Computed values

MgHgO2 (R-3m), +2% uniaxial strain along [1-100] / DFT (r2SCAN) / E(ε) − E(0): 1.973 meV atom⁻¹ / uniaxial stress σ (positive in tension): 2.594 GPa
Ca1 O1 Ru2 S5 (Cm) / DFT (r2SCAN) / bulk modulus: 85 GPa
Sc4P3Se (Pm-3m) / optB88-vdW / atomic volume: 19.1 Å^3/atom
Ag4 Cl5 Na1 (I4/mmm), -0.75% strain applied along the [001] axis / DFT-PBEsol / atomic volume: 20.4 Å^3/atom
Ca3 Mg1 O1 (Pm$\bar{3}$m) / BLYP / atomic volume: 25.1 Å^3/atom
Rh2 Ti1 (Cmmm) / hybrid DFT (HSE06) / density of states N(E) averaged over approximately E$_{F}$ ± 0.2 eV: 0.452 states/eV per atom
LiYRhSb (F-43m) / hybrid DFT (HSE06) / calculated bandgap energy: 1.01 eV
N2 Zr3 (R$\bar{3}$m) / DFT-PBEsol (remark: without LO-TO splitting) / ω$_{max}$(Γ): 491 1/cm
ordered AlSb$_{0.25}$P$_{0.75}$ (P2$_{1}$) / MS1 / atomic volume: 20.7 Å^3/atom
Ge1 S5 Se1 Sn2 (P3m1), lattice parameters set to Sn$_{2}$PtS$_{5}$Se values / hybrid DFT (HSE06) / calculated bandgap energy: 0.94 eV
GaMoO4F (P4/nmm), at 4 GPa / evGW@r2SCAN / calculated bandgap energy: 6.41 eV
Al4AsP3 (P3m1) / PET-OMat-S (machine-learned potential) / stiffness matrix element C44: 37.53 GPa / polycrystalline Poisson's ratio ν (Hill average): 0.259 / Vickers hardness (empirical model): 6.706 GPa / longitudinal acoustic velocity (polycrystalline average): 7.159 km/s / isotropic aggregate V$_{S}$: 4.085 km/s / θ$_{D}$^el: 486.0 K
Bi1 Cs1 H1 Y1 (P3m1) / DFT-PBEsol / atomic volume: 36.9 Å^3/atom
Zr2CS MAX phase (P63/mmc), +1.5% biaxial strain in the (10-10) plane / HSE03 / calculated bandgap energy: 0.00 eV [measured: unstrained Zr2CS (211 MAX phase, hexagonal, P63/mmc): band gap 0 eV (metallic, no gap)]
Ag1 Pd1 Pt3 (C2/c) / PET-OMat-S (machine-learned potential) (remark: without LO-TO splitting) / ω$_{max}$(Γ): 200 1/cm
Co1 Pd2 Si6 (P$\bar{3}$m1), lattice parameters set to CoNi$_{2}$Si$_{6}$ values / TM / density of states N(E) averaged over approximately E$_{F}$ ± 0.2 eV: 0.139 states/eV per atom
Mo1 Te8 Ti1 W2 (P$\bar{6}$m2), +0.75% strain applied along the [11$\bar{2}$0] axis / HISS (remark: doubtful) / calculated minimum direct band gap: 0.990 eV
S1 Se1 W1 (P$\bar{3}$m1), (0001) biaxial strain, ε = -0.8% / r2SCAN+D3(BJ) / E(ε) − E(0): 2.222 meV atom⁻¹ / average in-plane stress (tensile positive): -2.263 GPa
Ta2NbAsN2 (Amm2) / DFT (LDA) / density of states N(E) averaged over approximately E$_{F}$ ± 0.2 eV: 0.097 states/eV per atom
Cs2LiTlCl6 (Fm-3m) / DFT-PBEsol / lowest zone-center optical phonon frequency (negative if imaginary): 40.70 1/cm
Se1 Te2 Zn3 (P6$_{3}$mc) / SOGGA / electron effective mass m*: 0.10 m_0
TaNi5 (Cmmm), -0.75% biaxial strain in the (001) plane / DFT (r2SCAN) / lowest zone-center optical phonon frequency (negative if imaginary): 150.6 1/cm
Au5 Mn1 (P$\bar{6}$2m), under 3 GPa pressure / MS2 / magnetic moment per atom: 0.74 μB per atom
Al1 Ga1 O6 W1 (P$\bar{3}$1c) / BEEF-vdW / stiffness matrix element C13: 98.56 GPa / stiffness matrix element C33: 256.6 GPa / stiffness matrix element C44: 70.00 GPa / polycrystalline Poisson's ratio ν (Hill average): 0.291 / longitudinal acoustic velocity (polycrystalline average): 6.592 km/s / isotropic aggregate V$_{S}$: 3.581 km/s